* Ta3Nb4Mn [P4/mmm], (110) surface, 11.3 Å film: HISS (remark: doubtful: the cells may be in different spin or electronic states, so their differences needn't come from the stated change) vacuum work function 4.8 eV
* GeSi3(100) surface [P-4m2], 9.7 Å film with H-terminated surfaces: HSEsol calculated bandgap 1.6 eV
* Co2Pd3 [R-3m], neutral palladium vacancy defect (VPd) (next to 3 Co and 9 Pd), 35-atom supercell, Pd-rich conditions: DFT (r2SCAN) (remark: doubtful: the cells may differ in a second way, such as a distortion that only some of them made, so their differences needn't come from the stated change) E_f 1.3 eV
* RhSn4 [I41/acd], (110) surface, 6.6 Å film: r2SCAN+D3(BJ)-ATM density of states within about 0.2 eV of the Fermi energy 0.543 states/eV per atom
* TiTaNb2Co8 [P-4m2]: PBEsol+DMFT long-time d-shell moment in the paramagnet (maximum over sites) 0.299 μ_B, maximum short-time (τ = 0) d-shell moment 1.762 μ_B
* Y4ZnGa3(100) surface [Imm2], film 6.0 angstroms in thickness: BEEF-vdW (remark: doubtful: it includes the strain energy of another functional's geometry) surface energy per unit area 1.2 J/m^2
* Sn3S4Se2, neutral selenium vacancy defect (VSe) in a sheet, supercell size: 27 atoms, reference: pure elements: PET-MAD-S 1.6+D3(BJ) (machine-learned potential) E_f 1.8 eV
* Ba2Pt5Ga4 [Fmmm], Zn substituting for Ga, 1 in 12: rev-vdW-DF2 density of states within about 0.4 eV of the Fermi energy 0.385 states/eV per atom
* HfSHBr, sheet: DFT (PBEsol) (remark: doubtful) E_vac − E_VBM 6.6 eV
* TaCo4Ag [F-43m], neutral Co vacancy, 24-atom cell: PBEsol+DMFT long-time d-shell moment in the paramagnet (maximum over sites) 0.483 μ_B, maximum short-time (τ = 0) d-shell moment 1.512 μ_B
* Co2Cu2Al(001) surface [I4/mmm], film 14.2 angstroms in thickness: DFT (PBEsol) surface energy per unit area 1.9 J/m^2
* Hf4InTe8 [R-3m], neutral interstitial indium (In_i), 26-site supercell: optB88-vdW density of states within about 0.4 eV of the Fermi energy 0.414 states/eV per atom
* CaMg2Au2 [I4/mmm], substitutional cadmium impurity at the magnesium site (CdMg), sublattice concentration 1/10: PET-OMat-S (machine-learned potential) ΔE_sub 0.3 eV
* VO, thin film exposing the (11-20) face, thickness: approx. 9 Å: rMS-RPBEl (remark: doubtful: the cells may be in different spin or electronic states, so their differences needn't come from the stated change) net spin moment 0.1 Bohr magnetons per atom
* InCoTiSe3 [P2_1/m], neutral interstitial cobalt (Co_i), 36-site supercell: DFT (PBEsol) greatest distance moved by any host atom 0.938 Å
* WMo3P6As2 [Cm]: hybrid DFT (HSE06) average volume per atom 15 Å3/atom
* AgInP2Se6 [P-31c], sheet, 2 layers: mBEEF harmonic mean of the directional hole effective masses 0.688 m₀
* GeSi4(001) surface [I4_1/amd], 13.7 Å film with H-terminated surfaces: MS-B86bl E_vac − E_VBM 4.9 eV
* Mg5Sc3 [Cmmm], substitutional lutetium impurity at the scandium site (LuSc) (14-fold site), sublattice concentration 1/12: vdW-DF2 (remark: doubtful: it includes the strain energy of another functional's geometry) ΔE_sub 0.1 eV
* Ag3SiTe4 [I-42m], substitutional aluminum impurity at the silicon site (AlSi), sublattice concentration 1/5: vdW-DF2 (remark: doubtful: it includes the strain energy of another functional's geometry) ΔE_sub -1.2 eV
* Heusler GdCu2In: DFT (PBEsol) average volume per atom 18 Å3/atom [experimental value: volume = 18.31 Å³/atom (diffraction)]
* LaCu2Zn2 [I4/mmm], neutral zinc vacancy defect (VZn), supercell size: 25 atoms, reference: pure elements: hybrid DFT (HSE06) (remark: doubtful: it includes the strain energy of another functional's geometry) E_f 0.9 eV
* SrCaAg4Ge2S8 [P222]: HSEsol calculated bandgap 1.2 eV
* NiP2 [Pnnm], substitutional silver impurity at the nickel site (AgNi), Ag doping level: 12.5%: DFT (PBEsol) density of states within about 0.4 eV of the Fermi energy 0.302 states/eV per atom
* BaAu2Si(110) surface [I4_1/amd], film 5.6 angstroms in thickness: DFT-LDA (remark: doubtful: it includes the strain energy of another functional's geometry) surface energy per unit area 0.8 J/m^2
* Ti6Ta2Mo [P-3], (0001) surface, 5.6 Å film: hybrid DFT (HSE06) (remark: doubtful: the cells may differ in a second way, such as a distortion that only some of them made, so their differences needn't come from the stated change) density of states within about 0.2 eV of the Fermi energy 1.159 states/eV per atom
* Rb4Au2O [C2/m]: vdW-DF-cx (remark: doubtful: it includes the strain energy of another functional's geometry) formation energy from the elements -0.6 eV per atom
* Ca2Ir2In, (100) film, about 10 Å thick (on the ordered crystal's own axes), with Sr for the outermost Ca: hybrid DFT (HSE06) vacuum work function 2.5 eV
* KSrNb2O6 [Cmmm], substitutional sulfur impurity at the oxygen site (SO) (site 2 of 2), sublattice concentration 1/18: DFT (PBEsol) density of states within about 0.4 eV of the Fermi energy 0.178 states/eV per atom
* Co2ZrSi2 [I4/mmm], W substituting for Zr, 1 in 5: hybrid DFT (HSE06) density of states within about 0.4 eV of the Fermi energy 0.308 states/eV per atom
* CdZn2S3 [R3m], Ga substituting for Zn (site 1 of 2), 1 in 8: DFT (r2SCAN) (remark: doubtful: the moment doesn't fit the electron count, so bands are partly filled on this k-mesh) net spin magnetisation per cell 0.630 μ_B, highest spin moment of any atom 0.160 μ_B
* SrAgVO4 [P2_1/m], neutral vanadium antisite on the strontium site, 28-site supercell: DFT (r2SCAN) (remark: doubtful) net spin magnetisation per cell 3 μ_B